Calculated properties

| Formula | Space group | System | Theory | Remark | Volume [Å³/atom] | experimental value |
|---|---|---|---|---|---|---|
| Hf12STe3 | P1 | (001) in-plane biaxial strain of +1.2% | CHGNet 0.3.0 (machine-learned potential) | - | 21.6 | - |
| MgS2Zn | P3m1 | - | HSE06 | - | 21.3 | - |
| Co2InNb2 | P4/mbm | under uniaxial strain of -1.5% in the [100] direction | SevenNet-0 (machine-learned potential) | - | 15.4 | - |
| C5H10N2O7P2 | P-1 | pressurized to 2 GPa | PET-MAD-S 1.6+D3(BJ) (machine-learned potential) | - | 8.3 | C5H10N2O7P2 (P-1) at ambient pressure: volume = 9.14 Å³/atom (298 K, diffraction) |
| SiSe2 | Ibam | - | rev-vdW-DF2 | doubtful: it relaxed to a cell whose proportions differ from the given one's by over 8% | 27.7 | volume = 28.25 Å³/atom (diffraction) |
| Al3Co4Si | P4/mmm | - | PET-OMat-S (machine-learned potential) | - | 11.4 | - |
| C6H8O5 | P2/c | pressurized to 2 GPa | r²SCAN+D3(BJ) | - | 7.5 | C6H8O5 (P2/c) at ambient pressure: volume = 8.54 Å³/atom (203 K, diffraction) |
| B2 lanthanum monoarsenide | - | - | PBEsol | - | 25.1 | LaAs (Fm-3m): volume = 29.09 Å³/atom (diffraction) |
| Hf4Pd2AgAu5 | I4mm | I4mm order with 10% unlike pairs | r2SCAN | - | 17.8 | - |
| CoFe3Ni12 | P4/mmm | - | HISS | - | 11.2 | - |
| BiScTa | I4/mmm | - | PET-OMAD-S (machine-learned potential) | - | 21.6 | - |
| C6Nb2Si3W | P3m1 | - | PBEsol | - | 11.9 | - |
| BiIn2 | Fm-3m | - | vdW-DF-cx | - | 34.6 | - |
| elemental phosphorus | Fmmm | pressurized to 3 GPa | rev-vdW-DF2 | - | 14.5 | P (Cmce) at ambient pressure: volume = 19.03 Å³/atom (293 K, diffraction) |
| Sc4ZrLi5 | P4/mmm | - | r2SCAN | - | 20.8 | - |
| OsRh8Ru | P2/m | (100) in-plane biaxial strain of -1% | PBEsol | - | 13.3 | - |
| Al2GeO6Zn | P-3m1 | - | SevenNet-l3i5+D3(BJ) (machine-learned potential) | - | 10.8 | - |
| krypton | Fm-3m | - | PET-OMAD-S+D3(BJ) (machine-learned potential) | - | 149.5 | - |
| MgPb4S3Se2 | R3m | - | HSE12 | - | 33.3 | - |
| MnPdNi | C2/m | at 7.5 GPa | PBEsol | - | 12.3 | - |
| Al4Ga3InN2P6 | Cm | - | GFN1-xTB (tight binding) | - | 20.3 | - |
| cobalt metal | Cmcm | ISPIN = 1 | PBEsol | - | 10.0 | Co (Fm-3m): volume = 11.17 Å³/atom (diffraction) |
| CoRu5W2 | Amm2 | - | HSE06 | - | 13.4 | - |
| Fe3MnNi8 | C2/m | - | PBEsol | - | 10.7 | - |